First-principles data

DD-r2SCANH with spin-orbit coupling predicts that orthorhombic Al2CaSe4 in No. 66 has an excess of the least direct gap over the band gap by DD-r2SCANH of 0.08 eV. r2SCAN+rVV10 predicts that hexagonal NbNaTe2 in No. 194 has a density of 6.14 g/cm³ and an energy above competing phases of 18 meV/atom. r2SCAN+rVV10 gives orthorhombic BeThLaSi3 in No. 25 a density of 6.40 g/cm³, an energy above competing phases of 35 meV/atom, a cohesive energy of 5.50 eV/atom and a states at Fermi level of 0.45 per eV per atom. r2SCAN+rVV10 predicts that tetragonal Cd5Sb2Br4 in No. 82 has a formation energy of -0.5 eV/atom. DFT (r2SCAN) gives monoclinic OsY2La2Br4 in No. 15 a volume of 31 Å³/atom. r2SCAN+rVV10 gives orthorhombic InBF4 in No. 60 a net magnetic moment of 0.0 μB/atom. r2SCAN, harmonic predicts that tetragonal AlReW in No. 129 has a lowest optical phonon at Γ (negative if imaginary) by r2SCAN of 115 cm⁻¹, a highest phonon at Γ without the LO shift by r2SCAN of 417 cm⁻¹, a lowest phonon among the waves that double the cell (negative if imaginary) by r2SCAN of 59 cm⁻¹, a most imaginary phonon (negative, or 0 if there is none) by r2SCAN of 0 cm⁻¹, a top of the phonon spectrum by r2SCAN of 422 cm⁻¹ and a mean phonon frequency by r2SCAN of 215 cm⁻¹. hybrid DFT (HSE06) gives tetragonal HfSiO4 in No. 141 a static dielectric constant of 11. Experiment gives HfSiO4 (I41/amd) a static permittivity of 9.71 (powder, LCR meter at 1 MHz). DFT-PBE gives NaZrS2 in P63/mmc a net magnetic moment of 0.0 μB/atom. BEEF-vdW predicts that CrB-type ZrSi has a volume of 18 Å³/atom. As measured, it has a volume of 17.49 Å³/atom (diffraction). r2SCAN+rVV10 gives rhombohedral ZnTiB2O6 in No. 148 a density of 4.25 g/cm³, an energy above competing phases of 32 meV/atom and a cohesive energy of 6.29 eV/atom. DFT (r2SCAN) gives cubic ZnPt2Li in No. 225 a share of sunlight that a flat surface absorbs of 32 %, a plasmonic quality −ε1/ε2 at 633 nm of 0.54, a reflectance at 633 nm of 65 %, a transmittance of daylight through a film 10 nm thick of 23 %, a contrast of the reflectance between polarisations at 633 nm of 0 points and a mean ε2 of the transitions between bands from 800 to 2500 nm of 23.2.